Simulation summary

Formula  Symmetry  System  Method  Remark  Result  experimental value
nickel tungstate  Cmmm, no. 65  opposite spins on successive (001) layers  LDA  -  magnetization M 0.00 μ_B/atom  -
WMoSe2Te2  P3m1, no. 156  -1.5% uniaxial strain parallel to [11-20]  rev-vdW-DF2  -  hole conductivity effective mass (directional harmonic mean) 1.276 m_e; strain energy 2.532 meV atom⁻¹; uniaxial tensile stress (negative in compression) -2.343 GPa  -
AgYSTe  R3m  -  SevenNet-l3i5 (machine-learned potential)  without LO-TO splitting  highest-frequency Γ mode without LO–TO splitting 202 cm-1  -
perovskite calcium ruthenium trioxide  -  -1.6% uniaxial strain parallel to [100]  PBEsol  -  longest Ca bond length in the first coordination shell 2.660 angstrom; mean transverse normal strain 0.665 %  -
GeSn3C4  R3m, no. 160  -  PET-MAD-S 1.6 (machine-learned potential)  -  formation energy 1.03 eV per atom  -
MgZnO2  R-3m  -  LDA (VWN)  -  theoretical band gap Eg 2.61 eV  Mg0.5Zn0.5O (alloy): band gap = 4.5 eV (film)
diamond (carbon)  -  ε_biax = -1% in the (001) plane  MACE-MPA-0 (machine-learned potential)  -  atomic volume 5.6 Å^3/atom  unstrained C (Fd-3m): volume = 5.67 Å³/atom (diffraction)
NbTiCSi  P4/mmm, no. 123  P = 4.5 GPa  PBE  -  a-axis lattice constant 3.321 angstrom; length of lattice vector c 4.850 angstrom; theoretical density 5.615 g/cm³; average nearest-neighbour interatomic distance 2.348 angstrom; d_min(Si–first shell) 2.348 angstrom; longest Si bond length in the first coordination shell 2.425 angstrom  -
wurtzite GaAs  P63mc  +0.75% uniaxial strain along [0001]  HSE06@PBE  -  theoretical band gap Eg 1.04 eV  unstrained GaAs (F-43m): band gap = 1.42 eV (300 K, bulk)
BaNbO2S  P4/mmm  -  PBE  -  lowest zone-center optical phonon frequency (negative if imaginary) -65.28 cm-1  -
GST124  -  2D sheet, biaxial in-plane strain ε = +0.75%  PBE  doubtful  ionization potential 5.19 eV  -
MgAu2SiO4  P-3m1, no. 164  -  r2SCAN  -  mean density of states in a window of roughly ±0.2 eV centred on EF 0.640 states/eV per atom  -
PdNi2ZnSb4  P2/m  -  PBE  -  a-axis lattice constant 5.317 angstrom; lattice parameter b 4.141 angstrom; length of lattice vector c 7.204 angstrom; theoretical density 8.127 g/cm³; average nearest-neighbour interatomic distance 2.638 angstrom; β (conventional cell) 90.55 deg  -
MgBe2As2  P-3m1, no. 164  -  WC  -  atomic volume 15.7 Å^3/atom  -
trigonal Te  P3121  -  PBEsol  -  atomic volume 31.7 Å^3/atom  volume = 33.99 Å³/atom (diffraction)
InGa3O6  Cm, no. 8  -  PBEsol  -  formation energy -1.77 eV per atom  -
Zn2HfSnO6  R3, no. 146  -0.5% uniaxial strain parallel to [11-20]  SevenNet-l3i5+D3(BJ) (machine-learned potential)  -  strain energy 0.183 meV atom⁻¹; uniaxial tensile stress (negative in compression) -1.000 GPa  -
lutetium chromite  Pnma, no. 62  under biaxial strain of +3% in the (001) plane, other dimensions fixed  PBEsol  not the ground state  magnetization M 0.60 μ_B/atom  -
cubic perovskite lead titanate  -  -  WC  doubtful  conduction-band effective mass 0.65 m_e  -
Mo3Ag  Pm-3m  -  EAM (force field)  without LO-TO splitting  highest-frequency Γ mode without LO–TO splitting 204 cm-1  -
InLi7O4  C2/m, no. 12  -  PBEsol  -  formation energy -1.42 eV per atom  -
Ta3Mo3C4  P3m1  -  PBE  -  a-axis lattice constant 3.117 angstrom; length of lattice vector c 29.40 angstrom; theoretical density 11.80 g/cm³; average nearest-neighbour interatomic distance 2.161 angstrom; d_min(C–first shell) 2.068 angstrom; longest C bond length in the first coordination shell 2.251 angstrom  -
Y  Fm-3m  at 6 GPa  PBEsol  -  theoretical density 5.413 g/cm³; average nearest-neighbour interatomic distance 3.379 angstrom; minimum nearest-neighbour distance for Y 3.379 angstrom  Y (α, P63/mmc) at ambient pressure: density = 4.5 g/cm³ (300 K)
GaAlN2  P3m1, no. 156  -  r²SCAN+D3(BJ)  -  hole conductivity effective mass (directional harmonic mean) 0.633 m_e  -